- MgMnS2 (space group Cm, no. 8): hybrid DFT (HSE06) (remark: not the ground state) maximum local spin moment 4.485 μ_B
- hydrophilite (calcium chloride), (010) face, thickness t = 9.6 Å: DFT (r2SCAN) surface formation energy 0.32 J m⁻²
- S2Se2SnTa (space group Pm, no. 6): r²SCAN+SOC D(E) averaged from about 0.4 eV below to about 0.4 eV above EF 0.309 states/eV per atom
- HfFeSi (space group Pnma), (010) surface, 7.9 Å film: DFT (PBE) (remark: doubtful: it includes the strain energy of another functional's geometry) surface formation energy 2.71 J m⁻²
- low cristobalite (silicon dioxide), (001) face, thickness t = 7.0 Å: hybrid DFT (HSE06) calculated minimum direct band gap 5.260 eV [experiment: bulk SiO2 (P42/mnm): optical gap = 8.75 eV (single crystal, 290 K, optical absorption threshold)]
- ferroferric oxide (Fe3O4) (space group Fd-3m, no. 227): DFT (PBEsol) (remark: not the ground state) D(E) averaged from about 0.4 eV below to about 0.4 eV above EF 0.871 states/eV per atom, spin polarisation in the vicinity of the Fermi level -92.57 %, maximum local spin moment 3.358 μ_B [experiment: ordered moment = 4 μB (powder, for Fe, 298 K, A (tetrahedral) site, room temperature uncertain)]
- (001)-oriented MnP-type vanadium monosulfide surface, thickness t = 5.7 Å: DFT (PBEsol) mean nearest-neighbour (NN) spacing 2.291 angstrom, film thickness t from the outermost nuclear positions 4.733 angstrom, shortest interatomic distance 2.258 angstrom
- ordered Mg0.75Hg0.25S0.75Se0.25 (space group Pm, no. 6), neutral Se monovacancy, simulation box of 32 atoms: DFT (PBEsol) mean outward displacement of first-shell atoms from the defect site -0.149 angstrom, largest host-atom relaxation distance 0.998 angstrom
- AlAsGa2In3N5 (space group P3m1, no. 156): DFT (r2SCAN) (remark: doubtful: it includes the strain energy of another functional's geometry) formation energy per atom -0.26 eV per atom
- (11-20)-oriented CuPt-ordered InP0.5As0.5 surface, thickness t = 4.2 Å: revPBE ionization energy 5.11 eV
- ordered MoSe0.5Te1.5 (space group P3m1, no. 156), Cl-for-Se substitution (site 2 of 2), x_Cl = 12.5%: DFT-LDA (remark: doubtful) net magnetic moment of the simulation cell (spin only) 0.069 μ_B, maximum local spin moment 0.022 μ_B
- (11-20)-oriented ordered Ga0.5Al0.5Sb surface (space group R3m, no. 160), thickness t = 8.8 Å: hybrid DFT (HSE06) ionization energy 5.09 eV